Simulation summary

crystal  symmetry  case  theory  result  measured
ordered Ge0.6Si0.4  R3m, No. 160  -  PBE  a-axis lattice constant 3.982 Å; lattice constant c 48.75 Å  -
TiMo3CN3  P3m1, No. 156  point defect W_Mo (site 1 of 3), dopant: W, 16.7%  r2SCAN  a-axis lattice constant 2.876 Å; lattice constant c 11.34 Å; mean dopant–neighbour distance over the 6 closest atoms 2.124 Å; lattice volume change on a per-atom basis 0.301 %  -
GeSi2N4  Cc, No. 9  -  PBE  a-axis lattice constant 6.577 Å; cell length b 9.393 Å; lattice constant c 5.722 Å; conventional unit cell angle β 125.0 °  -
Si7C  P-43m, No. 215  point defect N_Si (next to 1 C), substitution level 1/28  PBEsol  a-axis lattice constant 5.131 Å; average distance from the dopant atom to the nearest neighboring atom 1.777 Å; lattice volume change on a per-atom basis -1.898 %  -
Ga3PAs2  P63mc, No. 186  point defect Zn_Ga (next to 4 As), substitution level 1/18  PBEsol  a-axis lattice constant 3.921 Å; lattice constant c 19.54 Å; mean dopant–neighbour distance over the 4 closest atoms 2.410 Å; lattice volume change on a per-atom basis -0.362 %  -
Ni3In2S2  R-3m  -  PBE  a-axis lattice constant 5.433 Å; lattice constant c 13.64 Å  a = 5.37, c = 13.53 Å (shandite, 300 K, hexagonal setting, X-ray diffraction)
PtAgCu2  Pmm2  Mn substituting for Cu (next to 2 Ag, 6 Cu and 4 Pt), 12.5% Mn  r2SCAN  a-axis lattice constant 2.771 Å; cell length b 3.761 Å; lattice constant c 5.453 Å; mean dopant–neighbour distance over the 12 closest atoms 2.709 Å; lattice volume change on a per-atom basis 1.379 %  -
Hf7TiC4N4  Pmm2  -  PBE  a-axis lattice constant 3.236 Å; cell length b 9.075 Å; lattice constant c 6.479 Å  -
ZrSi3O8  C2  -  PBEsol  a-axis lattice constant 7.476 Å; cell length b 7.612 Å; lattice constant c 7.532 Å  -
Hf2Ti2NbN5  R3m, No. 160  point defect Ta_Nb, substitution level 1/4  r2SCAN  a-axis lattice constant 3.113 Å; lattice constant c 37.99 Å; mean dopant–neighbour distance over the 6 closest atoms 2.196 Å; lattice volume change on a per-atom basis 0.027 %  -
hexagonal CdSe  -  -  PBEsol  a-axis lattice constant 4.307 Å; lattice constant c 7.030 Å  a = 6.05 Å
Pt2Al3  P-3m1, No. 164  -  PBE  a-axis lattice constant 4.243 Å; lattice constant c 5.244 Å; density ρ 9.569 g/cm3; mean NN distance 2.535 Å; shortest interatomic distance 2.518 Å  a = 4.207, c = 5.173 Å (Ni2Al3 type, powder XRD with LaB6 standard); Pt2Al3 (phase not stated): density = 9.862 g/cm³ (phase stable below 1794 K, X-ray)
BaPtP  P213  Te substituting for P, 25% Te  r2SCAN  a-axis lattice constant 6.724 Å; mean dopant–neighbour distance over the 3 closest atoms 2.743 Å; lattice volume change on a per-atom basis 7.337 %  -
CoFe  Imma, No. 74  -  PBEsol  a-axis lattice constant 2.792 Å; cell length b 3.949 Å; lattice constant c 7.937 Å; density ρ 8.711 g/cm3; mean NN distance 2.414 Å; shortest interatomic distance 2.414 Å  CoFe (wairauite, Pm-3m): density = 8.23 g/cm³ (calculated from X-ray cell)
TaNbO5  Cm, No. 8  -  PBE  a-axis lattice constant 13.05 Å; cell length b 3.860 Å; lattice constant c 3.952 Å; density ρ 5.904 g/cm3; mean NN distance 1.886 Å; Ta–neighbour distance averaged over the 6 closest atoms 2.010 Å  -
rock-salt SnP  Fm-3m  -  PBE  a-axis lattice constant 5.596 Å  a = 5.536 Å (NaCl type, high-pressure phase quenched to ambient, powder X-ray diffraction)
La  -  (0001) thin film, thickness ≈ 12 Å  PBEsol  a-axis lattice constant 3.666 Å; mean NN distance 3.527 Å; thickness d from the bottommost to the topmost atom 8.785 Å  -
MgNi2O4  I41/a  Ga substituting for Mg, 1 in 4  PBE  a-axis lattice constant 5.822 Å; lattice constant c 8.414 Å; mean dopant–neighbour distance over the 4 closest atoms 1.896 Å; lattice volume change on a per-atom basis -0.201 %  -
GaScN2  P-4m2  -  PBE  a-axis lattice constant 3.345 Å; lattice constant c 4.717 Å  -
ordered ThAs0.25P0.75  Im-3m, No. 229  -  r2SCAN  a-axis lattice constant 7.162 Å  -
ordered Ge0.5Si2.5N4  R-3m, No. 166  -  PBEsol  a-axis lattice constant 5.528 Å; lattice constant c 13.61 Å  -
InGa4P5  Imm2  -  PBE  a-axis lattice constant 3.952 Å; cell length b 19.79 Å; lattice constant c 5.595 Å  -
WMoS2Se2  P-6m2  Nb substituting for Mo, 1 in 4  PBE+D3(BJ)  a-axis lattice constant 3.240 Å; lattice constant c 12.28 Å; mean dopant–neighbour distance over the 6 closest atoms 2.446 Å; lattice volume change on a per-atom basis 0.497 %  -
rock-salt InN  Fm-3m  -  PBEsol  a-axis lattice constant 4.641 Å; density ρ 8.560 g/cm3; mean NN distance 2.320 Å; N–neighbour distance averaged over the 6 closest atoms 2.320 Å  InN (hexagonal, P63mc): density = 6.88 g/cm³ (298 K)